{"compound": "Ag3Zn2Al", "space_group": "Cmmm", "method": "DFT (r2SCAN)", "remark": "without LO-TO splitting", "top zone-centre optical mode [cm⁻¹]": 243}
{"compound": "MoPt2", "space_group": "No. 71", "system": "-1.5% uniaxial strain along [100], other dimensions held", "method": "PET-OMat-S (machine-learned potential)", "strain energy per atom [meV atom⁻¹]": 4.820, "tension-positive uniaxial stress [GPa]": -6.837}
{"compound": "ScNb2Si", "space_group": "No. 123", "method": "HISS", "calculated band gap E_g [eV]": 0.0}
{"compound": "V3Mo5", "space_group": "P4/mmm", "system": "-1.5% biaxial strain in the (001) plane", "method": "DFT (r2SCAN)", "remark": "without LO-TO splitting", "top zone-centre optical mode [cm⁻¹]": 312}
{"compound": "CaPd2AsP3", "space_group": "No. 44", "system": "-1.2% biaxial strain in the (001) plane", "method": "DFT (r2SCAN)", "remark": "without LO-TO splitting", "top zone-centre optical mode [cm⁻¹]": 519}
{"compound": "AgLi2AsS4", "space_group": "No. 121", "method": "DFT (PBEsol)", "ΔH_f [eV per atom]": -0.6}
{"compound": "B1 ZnO", "system": "-1.5% uniaxial strain along [111]", "method": "vdW-DF-cx", "strain energy per atom [meV atom⁻¹]": 1.674, "tension-positive uniaxial stress [GPa]": -3.071}
{"compound": "MgCdZnS3", "space_group": "No. 160", "system": "+1% uniaxial strain along [11-20]", "method": "SevenNet-0 (machine-learned potential)", "strain energy per atom [meV atom⁻¹]": 0.397, "tension-positive uniaxial stress [GPa]": 0.551}
{"compound": "Rh4Bi4Se3S", "space_group": "No. 146", "system": "-0.8% uniaxial strain along [11-20]", "method": "DFT (r2SCAN)", "remark": "without LO-TO splitting", "top zone-centre optical mode [cm⁻¹]": 290}
{"compound": "Ba2Cd3Ge", "space_group": "R-3m", "method": "DFT (r2SCAN)", "calculated band gap E_g [eV]": 0.0}
{"compound": "GaAl3N4", "space_group": "No. 38", "experimental value": "Al0.75Ga0.25N (alloy, wurtzite, P63mc): band gap = 5.25 eV (film, 300 K, deep-UV photoluminescence)", "method": "DFT (PBEsol)", "calculated lowest direct band-gap energy E_dir [eV]": 3.180}
{"compound": "Hf2TaVC4", "space_group": "No. 65", "system": "on the lattice of Hf2TaNbC4", "method": "DFT (r2SCAN)", "DOS within ~0.2 eV of E_F [states/eV per atom]": 0.426}
{"compound": "CuAuSn8", "space_group": "No. 21", "method": "optPBE-vdW", "mean atomic volume [Å3/atom]": 26}
{"compound": "YNi2Si2", "space_group": "No. 139", "system": "-2% biaxial strain in the (110) plane", "method": "DFT (r2SCAN)", "strain perpendicular to the (110) plane [%]": 2.063}
{"compound": "GaAlN2", "space_group": "No. 156", "method": "DD-RSH-CAM", "calculated lowest direct band-gap energy E_dir [eV]": 4.807}
{"compound": "Cs2CaBrClI2", "space_group": "No. 71", "method": "DFT (PBEsol)", "ε_∞ (isotropic average)": 3.139, "long-wavelength index of refraction (isotropic average)": 1.772}
{"compound": "Zr4In", "space_group": "No. 87", "method": "r²SCAN-L", "DOS within ~0.4 eV of E_F [states/eV per atom]": 1.148}
{"compound": "MgCd2BeSSe3", "space_group": "No. 6", "method": "hybrid DFT (HSE06)", "mean atomic volume [Å3/atom]": 24}
{"compound": "YVO4", "space_group": "No. 125", "experimental value": "YVO4 (I41/amd): highest zone-centre phonon = 891 cm⁻¹ (powder, FT-Raman)", "method": "DFT (r2SCAN)", "remark": "without LO-TO splitting", "top zone-centre optical mode [cm⁻¹]": 818}
{"compound": "VRh2Pt", "space_group": "No. 123", "method": "PET-OMAD-S (machine-learned potential)", "arithmetic mean of the Voigt and Reuss shear moduli [GPa]": 157.8, "isotropic Young's modulus in the Voigt–Reuss–Hill (VRH) scheme [GPa]": 395.8, "C11 [GPa]": 424.0, "C12 [GPa]": 182.8, "C13 [GPa]": 191.9, "C33 [GPa]": 434.4}
{"compound": "MgTiF6", "space_group": "No. 225", "method": "hybrid DFT (HSE06)", "ΔH_f [eV per atom]": -3.7}
{"compound": "GaAlPSb", "space_group": "No. 160", "method": "DFT-LDA", "wavenumber of the lowest-lying optical phonon at the Brillouin zone centre (negative if imaginary) [cm⁻¹]": 71.84}
{"compound": "ZrWS4", "space_group": "No. 10", "method": "rVV10", "wavenumber of the lowest-lying optical phonon at the Brillouin zone centre (negative if imaginary) [cm⁻¹]": 78.29}
{"compound": "ZrSiO4", "space_group": "No. 141", "system": "+4.5% biaxial strain in the (110) plane, other dimensions held", "experimental value": "unstrained ZrSiO4 (zircon, I41/amd): refractive index = 1.923 (white light)", "method": "HSE06+BSE", "binding energy of the first direct exciton [eV]": 0.852, "energy of the first bright exciton [eV]": 5.238, "589 nm refractive index with excitonic contributions included": 2.074}